First-principles data

Task: estimate the PET-OMat-S+D3(BJ) (machine-learned potential) result for PbMg2I6 (Cm, monoclinic).
Answer: cell volume per atom 36 Å³/atom

Task: estimate the HSE result for a (0001) film of Te (about 8 Å thick, with Se for the outermost Te) (remark: doubtful: this k-mesh is coarse for a metal).
Answer: E_vac − E_F 5.5 eV

Task: estimate the GGA-PBE result for the point defect Sn_{Ga} in GaAl (R-3m, rhombohedral) (Sn doping level: 6.25%).
Answer: a 2.934 angstrom, length of lattice vector c 14.36 angstrom, average distance from the impurity site to the 12 nearest atoms 3.007 angstrom and relative change in volume per atom 1.207 %

Task: estimate the GGA-PBEsol result for Pb3SiSn4 (Cm, monoclinic).
Answer: formation energy per atom 0.2 eV atom⁻¹

Task: estimate the vdW-DF-C09 result for the (111) facet of L12 Pt3Cd (11.5 Å thick layer).
Answer: calculated band gap 0.0 eV

Q: What does PET-OMAD-S (machine-learned potential) give for a 2D sheet of InGaSeTe?
A: The average in-plane Young's modulus Y_2D is 44.33 N/m.

Task: estimate the GFN1-xTB (tight binding) result for the point defect Ta_{W} in NbWS2Se2 (P3m1, trigonal) (1 in every 4 substituted).
Answer: density of states N(E) averaged over approximately E_F ± 0.4 eV 0.682 states/eV per atom

Task: estimate the GGA-PBE result for the point defect V_{In}^{0} in InGa2AlO6 (R3, rhombohedral) (supercell size: 40 atoms).
Answer: total spin moment m_s of the cell 3 μ_B and maximum atom-resolved spin moment 0.508 μ_B

Q: What does HSE06@PBE give for the (010) surface of CdPbO2 (P21/m) (4.0 Å film)?
A: The calculated minimum direct band gap is 3.624 eV.

Q: What does GGA-PBE give for B27-TiB?
A: The density of states N(E) averaged over approximately E_F ± 0.2 eV is 0.499 states/eV per atom.

Task: estimate the PBE+D3(BJ) result for a 2D sheet of SnZnSe2 (R3m, rhombohedral) (1-layer).
Answer: mean nearest-neighbor separation 2.564 angstrom, vertical distance between the top and bottom atoms 4.907 angstrom and a 3.993 angstrom

Q: What does MACE-MPA-0 (machine-learned potential) give for the point defect Cs_{K}^{0} in CsKH2F4 (I422, tetragonal) ((001) biaxial strain ε = -1.5%, 32-atom cell, relative to the pure elements)?
A: The E_form is -0.1 eV.

Task: estimate the HSE06@PBE result for InAlO3 (R32, rhombohedral).
Answer: calculated band gap 4.2 eV

Q: What does PET-OMat-S (machine-learned potential) give for a neutral Si interstitial in Ge5SiN8 (I-4) (28-atom cell, from the pure elements)?
A: The E_form is 5.7 eV.

Task: estimate the MACE-MPA-0 (machine-learned potential) result for Ge2ZrTiO8 (C222, orthorhombic).
Answer: cell volume per atom 12 Å³/atom

Q: What does GGA-PBEsol give for Au3Ag (C2/m)?
A: The cell volume per atom is 17 Å³/atom.

Q: What does GGA-PBEsol give for a sheet of MnGeCl6 (R3) (2 layers)?
A: The electron affinity is 5.5 eV.

Q: What does GGA-PBEsol give for the point defect Al_{Zn} (site 1 of 3) in Ag3Zn3Sn2 (Pm, monoclinic) (ε_biaxial = -0.5%, strain plane (010) in the ordered-cell basis, Al doping level 8.33%)?
A: The a is 5.566 angstrom, the cell parameter along the b axis is 4.345 angstrom, the length of lattice vector c is 6.093 angstrom, the average distance from the impurity site to the 10 nearest atoms is 2.853 angstrom and the relative change in volume per atom is 0.682 %.

Q: What does r2SCAN+D3(BJ) give for CrSiTe3 (R-3, rhombohedral)?
A: The a is 6.796 angstrom, the length of lattice vector c is 20.77 angstrom, the crystal density is 5.552 g/cm³, the mean nearest-neighbor separation is 2.520 angstrom and the average interlayer spacing is 6.922 angstrom.
Experimentally, CrSiTe3 (R-3) has a = 6.76, c = 20.67 Å (rhombohedral layered, hexagonal setting, X-ray diffraction) and a density of 5.621 g/cm³ (hexagonal, calculated from X-ray cell).

Q: What does SevenNet-0 (machine-learned potential) give for a neutral Ge vacancy in GeO2 (Pa-3) (24-atom cell, O-rich)?
A: The E_form is 5.2 eV.

Task: estimate the GGA-PBEsol result for PtNiSi2 (Pmn21).
Answer: cell volume per atom 13 Å³/atom

Task: estimate the GGA-PBE result for HfZrCN (R3m).
Answer: density of states N(E) averaged over approximately E_F ± 0.4 eV 0.241 states/eV per atom

Task: estimate the PET-OMat-S+D3(BJ) (machine-learned potential) result for the (11-20) facet of Zn2SeTe (R3m, rhombohedral) (8.3 Å thick layer).
Answer: specific surface energy 0.4 J/m^2

Q: What does r²SCAN give for the (010) facet of LaLuY2O6 (Cm, monoclinic) (3.6 Å thick layer)?
A: The electron affinity is 1.6 eV.

Task: estimate the HSEsol result for the (11-20) facet of GaAlN2 (R3m, rhombohedral) (4.7 Å thick layer).
Answer: calculated minimum direct band gap 2.608 eV

Q: What does GGA-PBE give for Ti3NbSi8 (Amm2, orthorhombic) (remark: doubtful: it includes the strain energy of another functional's geometry)?
A: The formation energy per atom is -0.5 eV atom⁻¹.

Q: What does PW91 give for the (010) surface of TiSi (Cmmm) (8.3 Å film)?
A: The E_vac − E_F is 3.6 eV.

Q: What does GGA-PBEsol give for the (001) facet of C49 ZrSi2 (5.5 Å thick layer)?
A: The E_vac − E_F is 4.3 eV.
In the lab, ZrSi2 (Cmcm) shows a work function of 3.9 eV (approximate mid-value of reported values).

Q: What does PET-OMat-S (machine-learned potential) give for TiWAgCu2 (I4mm, tetragonal)?
A: The G_Hill is 45.88 GPa, the polycrystalline Young's modulus (Hill) is 124.4 GPa, the elastic stiffness c11 is 214.6 GPa, the elastic stiffness c12 is 104.1 GPa, the elastic stiffness c13 is 122.7 GPa and the elastic stiffness c33 is 168.4 GPa.

Q: What does PBEsol+D3 give for the (110) facet of CsCl-type KI (9.2 Å thick layer)?
A: The electron affinity is 2.2 eV.
When KI (Fm-3m) is measured, the electron affinity is 1.1 eV.

Q: What does r²SCAN give for Mo substituting for W in TaW (Cmmm) (25% Mo)?
A: The a is 3.228 angstrom, the cell parameter along the b axis is 4.617 angstrom, the length of lattice vector c is 4.513 angstrom, the average distance from the impurity site to the 8 nearest atoms is 2.795 angstrom and the relative change in volume per atom is -0.205 %.

Q: What does PET-OMAD-S (machine-learned potential) give for the (11-20) facet of CuPt-ordered GaAlAs2 (R3m, rhombohedral) (16.1 Å thick layer)?
A: The specific surface energy is 0.7 J/m^2.